Simulation summary

Within HSE, Mo$_3$TaTi$_2$ (Cmmm, orthorhombic) (+2% uniaxial strain along [100]) is found to have a calculated band-gap energy of 0.00 eV. NiFe$_5$ (P4/mmm, tetragonal) (-3% uniaxial strain along [001]) was studied in HISS (remark: not the ground state), where its cell volume per atom equals 12.2 Å3/atom. Within HSE, Al$_8$Au$_3$Pt (Pm$\bar{3}$m, cubic) (remark: doubtful) is found to have an electronic density of states near the Fermi level (within about 0.4 eV) of 0.353 states/eV per atom and an AuAl$_2$–PtAl$_2$ mixing energy (Fm$\bar{3}$m endmembers as reference) of 2.469 meV atom⁻¹. Within HSE, Al$_3$Ga$_2$CuMg$_3$ (P$\bar{6}$2m, hexagonal) is found to have a formation energy from the elements of -0.16 eV/atom. Ba2CaScSb2 (P-4m2) was studied in PET-MAD-S 1.6 (machine-learned potential), where its formation energy from the elements equals -0.97 eV/atom. Within r²SCAN, γ′-Co$_3$Ti (-0.75% biaxial strain in the (001) plane) (remark: doubtful) is found to have a cell volume per atom of 11.5 Å3/atom. Experiment gives unstrained Co3Ti (Pm-3m) a volume of 11.38 Å³/atom (diffraction). Within r²SCAN, ZrSrF$_6$ (Cmme, orthorhombic) (on the lattice of BaZrF6) (remark: without LO-TO splitting) is found to have a highest-frequency Γ mode without LO–TO splitting of 524 cm⁻¹. Al2S2Se (Immm) was studied in SCAN (remark: doubtful: it includes the strain energy of another functional's geometry), where its formation energy from the elements equals -1.04 eV/atom. NbGaO$_4$ (I$\bar{4}$m2, tetragonal) was studied in RPA@r2SCAN, where its formation energy from the elements equals -2.42 eV/atom. AlMgAu$_6$ (Fm$\bar{3}$m, cubic) was studied in r2SCAN+D3(BJ)-ATM+SOC, where its cell volume per atom equals 16.7 Å3/atom. CaMgVI6 (P312) was studied in TM, where its net magnetic moment μ equals 0.33 μB/atom. SnSc$_4$N$_2$Se (P$\bar{6}$m2, hexagonal) was studied in r²SCAN, where its calculated density equals 5.200 g cm⁻³, its average nearest-neighbour interatomic distance equals 2.424 Å, its cell length a equals 3.359 Å, its c-axis length equals 13.25 Å and its average N-site bond length (6 nearest neighbors) equals 2.268 Å.